Task: estimate the HSE06 result for cubic antiperovskite Ca3GeO.
Answer: average volume per atom 21.1 A^3/atom
As measured, it has a volume of 21.14 Å³/atom (diffraction).

Q: What does PBEsol give for tetragonal MgCdTeSe in P4mm, #99 ((2+2) SL)?
A: The average volume per atom is 24.1 A^3/atom.

Task: estimate the vdW-DF2 result for monoclinic HfTiCo2B6 in C2/m, #12 ((2+2) SL).
Answer: average volume per atom 9.1 A^3/atom

Task: estimate the LDA result for trigonal SnSeS in P-3m1, #164 ((2+2) SL).
Answer: average volume per atom 23.2 A^3/atom

Task: estimate the HSE06 result for tetragonal calcium disilicide.
Answer: average volume per atom 20.5 A^3/atom
In experiments on CaSi2 (P-3m1), the volume is 22.25 Å³/atom (diffraction).

Q: What does MACE-MPA-0 (machine-learned potential) give for orthorhombic Hf3Ti3Al2 in Pmm2, #25 ((1+1) SL)?
A: The average volume per atom is 18.6 A^3/atom.

Q: What does PBEsol give for tetragonal Cu6InSn in P4/mmm, #123 ((1+1) SL)?
A: The average volume per atom is 13.7 A^3/atom.

Q: What does HSE06 give for monoclinic Sr3CaCuAgSb2 in Pm, #6 ((2+2) SL)?
A: The average volume per atom is 29.9 A^3/atom.

Q: What does r2SCAN give for monoclinic Ga4Se3STe2 in Cm, #8?
A: The average volume per atom is 28.3 A^3/atom.

Q: What does PET-MAD-S 1.6 (machine-learned potential) give for orthorhombic BaSrMgZnN in Pmm2, #25 ((2+2) SL)?
A: The average volume per atom is 25.9 A^3/atom.

Q: What does MACE-MPA-0 (machine-learned potential) give for LiMgIr4Sn4 in Pmm2 (1 + 1 superlattice)?
A: The average volume per atom is 18.7 A^3/atom.

Q: What does HSE06 give for rhombohedral SrCeN2 in R-3m, #166?
A: The average volume per atom is 16.8 A^3/atom.
Measurements on it find a volume of 17.00 Å³/atom (diffraction).

Q: What does PBEsol give for SrAgBiSe3 in P21/m?
A: The average volume per atom is 26.5 A^3/atom.

Task: estimate the PBEsol result for monoclinic SiGeO4 in P2_1, #4 ((4+4) SL).
Answer: average volume per atom 14.8 A^3/atom

Task: estimate the PET-OMat-S (machine-learned potential) result for hexagonal YRu3Ni2 in P6/mmm, #191.
Answer: average volume per atom 15.6 A^3/atom

Q: What does r2SCAN give for CoRhIn4 in Pmmm (2 + 2 superlattice)?
A: The average volume per atom is 20.3 A^3/atom.

Q: What does rigid-ion Morse (force field) give for tetragonal SnGeO4 in P-42_1m, #113 ((2+2) SL)?
A: The average volume per atom is 10.6 A^3/atom.

Task: estimate the MACE-MPA-0 (machine-learned potential) result for orthorhombic CdTiAlGa in Pmm2, #25 ((2+2) SL).
Answer: average volume per atom 16.9 A^3/atom

Q: What does PBEsol give for orthorhombic TlRbLi2TeSe in Pmm2, #25 ((3+3) SL)?
A: The average volume per atom is 27.4 A^3/atom.

Q: What does HSE06 give for monoclinic Mn3Fe3Co2 in P2_1/m, #11 ((2+2) SL)?
A: The average volume per atom is 9.8 A^3/atom.

Task: estimate the PET-MAD-S 1.6 (machine-learned potential) result for cubic LaYOs4 in F-43m, #216 ((1+1) SL).
Answer: average volume per atom 18.6 A^3/atom

Q: What does PET-OMat-S (machine-learned potential) give for Nb4P2BN in P-3m1 (1 + 1 superlattice)?
A: The average volume per atom is 14.0 A^3/atom.

Task: estimate the revTPSS result for IrGe in P63/mmc.
Answer: average volume per atom 15.9 A^3/atom
When IrGe (Pnma) is measured, the volume is 15.37 Å³/atom (diffraction).

Q: What does r2SCAN give for rhombohedral RbCsKCu3P2 in R3m, #160 ((1+1) SL)?
A: The average volume per atom is 26.1 A^3/atom.